In the lab, AuLuGe (P63mc) shows a volume of 19.68 Å³/atom (diffraction). optB88-vdW predicts that AuLuGe (space group P6_3mc, #186) has a V/N of 20.5 Å^3/atom. PET-MAD-S 1.6 (machine-learned potential) predicts that PbSnSSe (space group P3m1, #156) (m/n superlattice, m = 2, n = 2) has a V/N of 28.3 Å^3/atom. DFT-r2SCAN gives Ag2InGaSe4 (space group I-4) (1 + 1 superlattice) a V/N of 26.5 Å^3/atom. DFT (LDA) gives PbGeSn2S2Se2 (space group P4/mmm, #123) (m/n superlattice, m = 1, n = 1) a V/N of 23.7 Å^3/atom. DFT-PBEsol gives Pt2GeSi (space group Pmn21) a V/N of 15.5 Å^3/atom. DFT-PBEsol predicts that BaSrO4 (space group Pmmn) (2 + 2 superlattice) has a V/N of 15.0 Å^3/atom. When HCdOCl (P63mc) is measured, the volume is 14.87 Å³/atom (diffraction). SevenNet-0 (machine-learned potential) gives HCdOCl (space group P6_3mc, #186) a V/N of 16.2 Å^3/atom. DFT-PBE predicts that PbP (space group P-3m1, #164) has a V/N of 30.3 Å^3/atom. AM05 gives CuAu-ordered In0.5Ga0.5Sb (space group P-4m2, #115) (m/n superlattice, m = 1, n = 1) a V/N of 32.3 Å^3/atom. DFT-PBEsol predicts that MgCdSi2P4 (space group I-4) has a V/N of 20.8 Å^3/atom. Experimentally, V (Im-3m) has a volume of 13.85 Å³/atom (diffraction). SCAN gives bcc vanadium a V/N of 13.1 Å^3/atom. WC predicts that ordered Hf0.5Ti0.5C (space group C2/m, #12) has a V/N of 11.2 Å^3/atom. PET-OMAD-S (machine-learned potential) predicts that ordered SnS1.5Te0.5 (space group C2, #5) has a V/N of 30.1 Å^3/atom. PET-OMAD-S+D3(BJ) (machine-learned potential) predicts that ZnMgSi2S6 (space group P1, #1) (m/n superlattice, m = 2, n = 2) has a V/N of 20.1 Å^3/atom. PBEsol+D3 gives In4P2SbAs (space group P-4m2, #115) (m/n superlattice, m = 2, n = 2) a V/N of 28.1 Å^3/atom. DFT-PBEsol gives Ni2Co2GeSi3 (space group Pm, #6) a V/N of 11.9 Å^3/atom.